First-principles data

lead bismuth tantalum oxide (Pb2BiTaO6) (space group Amm2, #38) by GGA-PBEsol (remark: without LO-TO splitting) -> highest zone-center phonon frequency 790 cm-1
GeSi3 (space group P3m1, #156) by GGA-PBE (remark: without LO-TO splitting) -> highest zone-center phonon frequency 484 cm-1; vs measured: Si0.75Ge0.25 (diamond-type random alloy, Fd-3m): highest zone-centre phonon 502 cm⁻¹ (film, 300 K, Raman scattering)
Cd2STe (space group P-4m2), +1.5% biaxial strain in the (110) plane by PET-OMat-S (machine-learned potential) (remark: without LO-TO splitting) -> highest zone-center phonon frequency 218 cm-1
SiGe (space group P-3m1) by GFN1-xTB (tight binding) (remark: without LO-TO splitting) -> highest zone-center phonon frequency 436 cm-1; vs measured: Si0.5Ge0.5 (diamond-type random alloy, Fd-3m): highest zone-centre phonon 490 cm⁻¹ (film, 300 K, Raman scattering)
MgPbSSe (space group P4/mmm, #123) by PET-OMat-S (machine-learned potential) (remark: without LO-TO splitting) -> highest zone-center phonon frequency 178 cm-1
rock-salt CsF (space group Fm-3m) by r²SCAN (remark: without LO-TO splitting) -> highest zone-center phonon frequency 124 cm-1; vs measured: CsF (Fm-3m): highest zone-centre phonon 127 cm⁻¹ (film, far-infrared transmission)
LiPtInGa (space group F-43m), on the lattice of LiPtAgGa by PET-OMAD-S (machine-learned potential) (remark: without LO-TO splitting) -> highest zone-center phonon frequency 355 cm-1
B2 YMg (space group Pm-3m, #221) by r²SCAN (remark: without LO-TO splitting) -> highest zone-center phonon frequency 230 cm-1
rhombohedral KNbO3 (space group R3m), -0.8% uniaxial strain along [11-20] by GGA-PBE (remark: without LO-TO splitting) -> highest zone-center phonon frequency 596 cm-1; vs measured: unstrained KNbO3 (R3m): highest zone-centre phonon 600 cm⁻¹ (A1(TO) frequency)
SnGeO2 (space group P4/nmm, #129), -1.5% (001) biaxial strain by r2SCAN+rVV10 (remark: without LO-TO splitting) -> highest zone-center phonon frequency 571 cm-1
bismuth ruthenium oxide (BiRuO3) (space group R3c, #161) by CHGNet 0.3.0 (machine-learned potential) (remark: doubtful: it relaxed to a cell whose proportions differ from the given one's by over 8%; without LO-TO splitting) -> highest zone-center phonon frequency 622 cm-1
aluminum antimonide (AlSb) (space group Pmmn, #59), +0.8% (100) biaxial strain by GGA-PBEsol (remark: without LO-TO splitting) -> highest zone-center phonon frequency 213 cm-1; vs measured: unstrained AlSb (F-43m): highest zone-centre phonon 319 cm⁻¹ (infrared reststrahlen reflectivity)
gallium aluminum antimonide (Ga3Al2Sb5) (space group R3m, #160) by PET-OMat-S (machine-learned potential) (remark: without LO-TO splitting) -> highest zone-center phonon frequency 317 cm-1
hafnium platinum nickel germanide (Hf2PtNiGe2) (space group P-4m2, #115), +2% (001) biaxial strain by GGA-PBE (remark: without LO-TO splitting) -> highest zone-center phonon frequency 221 cm-1
copper zinc phosphide (Cu3Zn3P4) (space group P-43m, #215) by PET-OMAD-S (machine-learned potential) (remark: without LO-TO splitting) -> highest zone-center phonon frequency 354 cm-1
2H delafossite AlCuO2 by PET-MAD-S 1.6 (machine-learned potential) (remark: without LO-TO splitting) -> highest zone-center phonon frequency 831 cm-1; vs measured: AlCuO2 (delafossite, R-3m): highest zone-centre phonon 767 cm⁻¹ (powder, Raman spectroscopy)
NaNO3 (space group R32, #155), +6.75% shear, axes [1-100] and [0001] by GGA-PBE (remark: without LO-TO splitting) -> highest zone-center phonon frequency 1344 cm-1; vs measured: NaNO3 (R-3c): highest zone-centre phonon 1384 cm⁻¹ (powder, film, micro-Raman)
Na3OCl (space group Pm-3m, #221), -1% (111) biaxial strain by GGA-PBEsol (remark: without LO-TO splitting) -> highest zone-center phonon frequency 421 cm-1
W4Nb intermetallic (space group R-3m, #166) by PET-OMAD-S (machine-learned potential) (remark: without LO-TO splitting) -> highest zone-center phonon frequency 230 cm-1
B1 MgSe, +1.5% strain along [110], no Poisson relaxation by GGA-PBE (remark: without LO-TO splitting) -> highest zone-center phonon frequency 174 cm-1
rhombohedral MoS2, +2.25% shear, axes [0001] and [11-20] by LDA (remark: without LO-TO splitting) -> highest zone-center phonon frequency 470 cm-1; vs measured: unstrained MoS2 (P63/mmc): highest zone-centre phonon 470 cm⁻¹ (300 K, infrared reflectivity)
tantalum niobium phosphide (TaNbP2) (space group Imm2, #44), +2% (001) biaxial strain by PET-OMAD-S (machine-learned potential) (remark: without LO-TO splitting) -> highest zone-center phonon frequency 373 cm-1
cadmium mercury zinc telluride (Cd2HgZn3Te6) (space group P3m1, #156) by Stillinger-Weber (force field) (remark: without LO-TO splitting) -> highest zone-center phonon frequency 269 cm-1
HfRe2 intermetallic (space group P6_3/mmc, #194), +1.5% (0001) biaxial strain by GGA-PBEsol (remark: without LO-TO splitting) -> highest zone-center phonon frequency 241 cm-1
cubic TiSrO3 by GGA-PBE (remark: without LO-TO splitting) -> highest zone-center phonon frequency 509 cm-1; vs measured: highest zone-centre phonon 546 cm⁻¹ (cubic perovskite, earlier experimental reports)
Y6InAlN8 (space group C2/m), +1.5% uniaxial strain along [100], other dimensions held by GGA-PBEsol (remark: without LO-TO splitting) -> highest zone-center phonon frequency 592 cm-1
RuFe3Sn4 (space group R3) by PET-OMat-S (machine-learned potential) (remark: without LO-TO splitting) -> highest zone-center phonon frequency 235 cm-1
potassium scandium silver selenide (KSc2AgSe4) (space group P2/m, #10) by PET-MAD-S 1.6 (machine-learned potential) (remark: without LO-TO splitting) -> highest zone-center phonon frequency 298 cm-1
SnS (space group P4/nmm) by rev-vdW-DF2 (remark: without LO-TO splitting) -> highest zone-center phonon frequency 196 cm-1
Sn3TiS7Te (space group R3m, #160) by PET-MAD-S 1.6 (machine-learned potential) (remark: without LO-TO splitting) -> highest zone-center phonon frequency 330 cm-1
PtS2 (space group P-3m1), +3% uniaxial strain along [1-100] by LDA (remark: without LO-TO splitting) -> highest zone-center phonon frequency 336 cm-1; vs measured: PtS2 (P-3m1): highest zone-centre phonon 343 cm⁻¹ (film, Raman)
GaAs (space group P63mc), on the lattice of GaP by GGA-PBEsol (remark: without LO-TO splitting) -> highest zone-center phonon frequency 303 cm-1; vs measured: GaAs (P63mc): highest zone-centre phonon 267 cm⁻¹ (nanostructure, Raman scattering at room temperature)